BaSrHf2O6 [Imm2], at 20 GPa by DFT-PBEsol -> hole conductivity effective mass (directional harmonic mean) 0.737 m₀
InGaSe2, sheet by PET-OMat-S (machine-learned potential) -> average in-plane Young's modulus Y_2D 50.12 N/m
Si by GFN1-xTB (tight binding) (remark: without LO-TO splitting) -> top zone-centre optical mode 439 cm^-1 [measured: highest zone-centre phonon = 520 cm⁻¹ (diamond cubic, single crystal, micro-Raman)]
KCaCO3F [P-6m2], +2% biaxial strain in the (0001) plane by DFT-r2SCAN -> average electron effective mass 0.61 m₀
SnGeSi6 [R3m] by GFN1-xTB (tight binding) -> bulk modulus K 82 GPa
BaCaTi2O6 [Pmm2] by DFT-HSE06 -> theoretical bandgap 3.59 eV
Ga5InP6 [P3m1], in the unit cell of Ga5InAs6 by r2SCAN0 -> theoretical bandgap 2.24 eV
HfZrSe4, sheet by PET-MAD-S 1.6 (machine-learned potential) (remark: without LO-TO splitting) -> top zone-centre optical mode 244 cm^-1